Computed values

rocksalt barium telluride (Fm-3m), under uniaxial strain of +1.2% in the [001] direction / GGA-PBE / static permittivity 13
HfZrTi2Mo2N6 (Pm), (001) in-plane biaxial strain of -2% / GGA-PBE / volume 10 Å³/atom
Na4CdTl3 (P-4m2), (100) in-plane biaxial strain of -3% / GGA-PBEsol / density of states within about 0.2 eV of the Fermi level 0.268 states/eV per atom
Sn2NBr, nanosheet, uniaxially strained in-plane by -0.8%, normal to a shortest lattice vector / HSE06@PBE / calculated smallest direct gap 1.186 eV
Hg2SeTe (P-4m2), -4.5% uniaxial strain along [001], other dimensions held / GGA-PBE / lowest optical phonon at the zone centre (negative if imaginary) 11.89 cm⁻¹
manganese phosphorus triselenide (R-3), at 4 GPa / rev-vdW-DF2 / net moment 0.0 μB/atom
Ag2LiScCl6 (Fm-3m), at 1.5 GPa / TASK / hole mass (harmonic mean over directions) 1.290 m_e
TlSbO3 (R-3) / LAK / volume 19 Å³/atom; vs experiment: TlSbO3 (P6322): volume 17.40 Å³/atom (diffraction)